First-principles data

ilmenite-type magnesium metasilicate was studied in r²SCAN, where its shear elastic modulus equals 134 GPa, its Young's modulus (Y) equals 332 GPa, its Poisson ratio equals 0.24, its density ρ equals 3.80 g/cm³, its hydrostatic bulk modulus equals 210 GPa and its universal anisotropy equals 0.55. As measured, it has a shear modulus of 132 GPa (single crystal, Brillouin spectroscopy at room conditions), a Poisson's ratio of 0.24 (akimotoite), a density of 3.795 g/cm³ (ilmenite structure, 298 K) and a bulk modulus of 212 GPa (ilmenite, 300 K). As measured, MgSiO3 (phase not stated) has a Young's modulus of 90 GPa (ceramic). Ca₂PdCu₃Sn₄ intermetallic in P4̄m2 was studied in r²SCAN, where its volume-normalized absorption cross section of a small nanosphere in water (400–700 nm) equals 25 μm²/μm³ and its volume-normalized absorption cross section of a small nanosphere in water (700–1350 nm) equals 4.5 μm²/μm³. CaEuV₂O₈ (calcium europium vanadium oxide) in I4̄m2 was studied in r²SCAN, where its Eu magnetic moment equals 5.88 μB. Within r2SCAN+rVV10, Zn₂InSb₂ (zinc indium antimonide) in I4/mmm is found to have a λ at the reflectance dip of 540 nm and a reflectivity at the dip wavelength of 45 %. BaPd₃Zn₂ intermetallic in P6/mmm was studied in r²SCAN, where its computed band gap Eg equals 0.0 eV. Ag₃TiF₉ (silver titanium fluoride) in Cc was studied in HSE06, where its computed band gap Eg equals 1.1 eV. ordered ZnSe₀.₅S₀.₅ in R3m was studied in r²SCAN, where its in-plane (ab) hole effective mass equals 0.46 mₑ and its hole eff. mass (c direction) equals 2.0 mₑ. Sc3PoI7 in P3m1 was studied in r2SCAN+rVV10, where its Sc–I nearest-neighbor distance equals 2.89 Å and its Sc–Po nearest-neighbor distance equals 2.92 Å. FeNi₇ intermetallic in Fm3̄m was studied in r²SCAN, where its Fe–Ni nearest-neighbor distance equals 2.47 Å and its shortest Ni–Ni distance equals 2.47 Å. Within r²SCAN, MgZnW₂N₄ (magnesium zinc tungsten nitride) in P3̄m1 is found to have a Vzz at the Mg nucleus of -1.21 ×10²¹ V/m², a η of the EFG at Mg of 0.00, an absolute value of the nuclear quadrupole coupling constant of magnesium of 5.84 MHz, a position of the highest-frequency peak in the magnesium NQR spectrum of 1.75 MHz, a Vzz at the Zn nucleus of -3.52 ×10²¹ V/m² and a η of the EFG at Zn of 0.00. C24H46Cl2P2Pd in P-1 was studied in r2SCAN+rVV10 shifted to the HSE06 gap, where its refractive index at 589 nm at 43° to the c axis equals 1.69, its refractive index at 589 nm for light polarized at 37° to a equals 1.73 and its index of refraction at 589 nm along a principal axis tilted 37° from b equals 1.80. ZrTaGa in Fmmm was studied in r²SCAN, where its absolute value of the nuclear quadrupole coupling constant of tantalum equals 372 MHz, its position of the highest-frequency peak in the tantalum NQR spectrum equals 79.3 MHz, its Vzz at the Ga nucleus equals 6.64 ×10²¹ V/m², its η of the EFG at Ga equals 0.19, its absolute value of the nuclear quadrupole coupling constant of gallium equals 27.5 MHz and its position of the highest-frequency peak in the gallium NQR spectrum equals 13.8 MHz. Rb₂Mo₂O₅(C₂O₄)₂·2H₂O in P2₁/c was studied in r2SCAN+U+rVV10, where its Rb 4p PDOS per atom integrated over occupied states equals 6.0, its normalized first moment of the occupied Rb 4p projected density of states about the VBM equals -7.91 eV, its Mo 4d PDOS per atom integrated over occupied states equals 3.4, its normalized first moment of the occupied Mo 4d projected density of states about the VBM equals -3.93 eV, its H 1s PDOS per atom integrated over occupied states equals 0.4 and its normalized first moment of the occupied H 1s projected density of states about the VBM equals -7.13 eV. Within r²SCAN, CaPd₆In₆ intermetallic in Immm is found to have a bandwidth of hyperbolic dispersion of 0.00 eV and a mean imaginary dielectric constant ε₂ due to interband transitions at wavelengths of 800 to 2500 nm of 37. Within HSE06, La8PtSe4S3 in R-3m is found to have a computed band gap Eg of 0.0 eV. NiRh₁₄Zn intermetallic in Amm2 was studied in r²SCAN, where its volume equals 14 Å³ per atom. Within r2SCAN+rVV10, CsBa2US5 in Immm is found to have a volume of 32 Å³ per atom. Within r²SCAN, KCrAlH₆ (potassium chromium aluminum hydride) in P6̄m2 is found to have a ΔE to next VB (same spin) of 1.04 eV. Within HSE06, Sr₂PdSi (strontium palladium silicide) in Amm2 is found to have a computed band gap Eg of 0.0 eV. Y8Te3Se3S in R-3m was studied in r2SCAN+rVV10, where its average Bader volume of Y equals 19.3 Å³, its average Bader volume of Te equals 41.2 Å³, its average Bader volume of Se equals 33.1 Å³ and its average Bader volume of S equals 27.7 Å³. Within r2SCAN+rVV10, In₄SbTe₃ in I4/mmm is found to have an average Bader volume of In of 22.7 Å³, an average Bader volume of Sb of 34.2 Å³ and an average Bader volume of Te of 35.8 Å³. LaZn3Ge in Cmcm was studied in r²SCAN, where its partial DOS of La 5d states at EF per eV and La atom equals 0.62, its partial DOS of La 4f states at EF per eV and La atom equals 0.097, its partial DOS of Zn 3d states at EF per eV and Zn atom equals 0.008, its partial DOS of Ge 4s states at EF per eV and Ge atom equals 0.022 and its partial DOS of Ge 4p states at EF per eV and Ge atom equals 0.22. Within r²SCAN, K₂Cd₂TeO₆ in C2/m is found to have an elastic constant C44 of 20.7 GPa, an elastic constant C55 of 20.4 GPa, an elastic constant C66 of 44.0 GPa, an elastic constant C15 of -3.2 GPa, an elastic constant C25 of 3.0 GPa and an elastic constant C35 of -5.4 GPa. Within r²SCAN, BaTl3 in Cmcm is found to have an interband imaginary permittivity ε″ at 0.5 eV of 48, an interband imaginary permittivity ε″ at 0.75 eV of 40, an interband imaginary permittivity ε″ at 1 eV of 42, an interband imaginary permittivity ε″ at 1.25 eV of 34, an interband imaginary permittivity ε″ at 1.5 eV of 27 and an interband imaginary permittivity ε″ at 2 eV of 17. Hf₆Fe₅Co intermetallic in Immm was studied in r²SCAN, where its formation energy from the elements equals -0.2 eV/atom. Ba2NiIrIn4 in Amm2 was studied in r²SCAN, where its Ni–In nearest-neighbor distance equals 2.71 Å, its Ir–In nearest-neighbor distance equals 2.79 Å, its Ba–Ni nearest-neighbor distance equals 3.13 Å and its Ba–Ir nearest-neighbor distance equals 3.15 Å. Sc₅Hf intermetallic in Amm2 was studied in r²SCAN, where its ρλ along the worst axis equals 30.5 ×10⁻¹⁶ Ω m² and its transport spin polarization equals 4 %. Ca₂Mg₆Ge₃ (calcium magnesium germanide) in P6̄2m was studied in r²SCAN, where its bulk modulus B0 equals 45 GPa. Pb₃O₂Br₂ in Pnma was studied in r²SCAN, where its r2SCAN gap without SOC equals 2.65 eV. Within r²SCAN, Li₆Hf₂ZrN₆ (lithium hafnium zirconium nitride) in P3̄1m is found to have an electron effective mass of 0.78 mₑ. Mo₂Fe intermetallic in I4/mcm was studied in r²SCAN, where its free-carrier plasma energy without interband screening equals 3.11 eV, its minimum unscreened plasma energy over polarizations equals 2.99 eV, its lowest volume plasmon energy Ep equals 11.37 eV, its solar absorptance αs (opaque) equals 36 %, its light transmittance τv of a 10 nm layer equals 12 % and its bandwidth of hyperbolic dispersion equals 0.00 eV. Within r2SCAN+rVV10, Sr₅InSe₆ (strontium indium selenide) in C2/m is found to have a me* at 7° from the (100) plane normal of 4.6 mₑ, an effective mass of electrons along the crystallographic b axis of 6.3 mₑ and an electron effective mass at 7° from the c axis of 7.7 mₑ.